Simulation summary

## TiAlN2 [#160]
DFT (PBE) results
cell volume per atom: 11 Å³ per atom

## Hf2Au [#139]
revPBE results
cell volume per atom: 21 Å³ per atom
expt.: volume = 20.19 Å³/atom (diffraction)

## GaBi [P4/nmm]
DFT (PBEsol) results
cell volume per atom: 26 Å³ per atom

## CaZnO2 [P-4m2], +1.5% biaxial strain in the (001) plane
MACE-MPA-0+D3(BJ) (machine-learned potential) results
cell volume per atom: 13 Å³ per atom

## PbSiC2 [#186]
PBE+D3 results
cell volume per atom: 14 Å³ per atom

## Ga2Al3P3As2 [#8], under biaxial strain of -1.5% in the (100) plane
GFN1-xTB (tight binding) results
cell volume per atom: 22 Å³ per atom

## Ta2NbCN2 [#6]
DFT (PBE) results
cell volume per atom: 12 Å³ per atom

## CsCdF2I [#47], under biaxial strain of -0.5% in the (001) plane
PET-OMat-S (machine-learned potential) results
cell volume per atom: 28 Å³ per atom

## ordered Hf0.75Zr0.25Se2 [#12]
vdW-DF-cx results
cell volume per atom: 25 Å³ per atom

## rock-salt MoN
optB88-vdW results
cell volume per atom: 10 Å³ per atom
expt.: MoN (P63mc): volume = 10.01 Å³/atom (diffraction)

## Fe2Co3Ni3 [#115]
SevenNet-l3i5 (machine-learned potential) results
cell volume per atom: 11 Å³ per atom

## MoCoB [Pnma]
DFT (PBE) results
cell volume per atom: 10 Å³ per atom
expt.: volume = 10.39 Å³/atom (diffraction)

## BiMoN3 [#99]
DFT (PBE) results
cell volume per atom: 15 Å³ per atom

## KFeTe2O6 [P63mc]
PBE+U results
cell volume per atom: 17 Å³ per atom

## ordered Sc0.8Ga0.2N [#166]
AM05 results
cell volume per atom: 11 Å³ per atom

## HgZn2S3 [#156], under biaxial strain of -0.5% in the (0001) plane
Stillinger-Weber (force field) results
cell volume per atom: 21 Å³ per atom

## In2TlScI6 [#225], pressurized to 8 GPa
DFT (PBE) results
cell volume per atom: 35 Å³ per atom

## GeSb2O6 [P-31m]
r2SCAN meta-GGA results
cell volume per atom: 13 Å³ per atom

## cubic CsO4Cl, under biaxial strain of +1.6% in the (001) plane
PET-MAD-S 1.6 (machine-learned potential) results
cell volume per atom: 21 Å³ per atom
expt.: unstrained CsO4Cl (F-43m): volume = 21.01 Å³/atom (diffraction)

## ordered Zr0.75Ti0.25Zn2 [#160], +1.5% uniaxial strain parallel to [0001]
r2SCAN meta-GGA results
cell volume per atom: 16 Å³ per atom

## Ta2Nb2AsP3 [#5], -2% uniaxial strain parallel to [100]
r2SCAN meta-GGA results
cell volume per atom: 16 Å³ per atom

## LiYTe2 [R-3m]
DFT (PBEsol) results
cell volume per atom: 27 Å³ per atom

## CoAg3 [P-6m2], +2% biaxial strain in the (0001) plane
MACE-MPA-0 (machine-learned potential) results
cell volume per atom: 17 Å³ per atom

## Li2Mg2CO [#160]
DFT (PBEsol) results
cell volume per atom: 11 Å³ per atom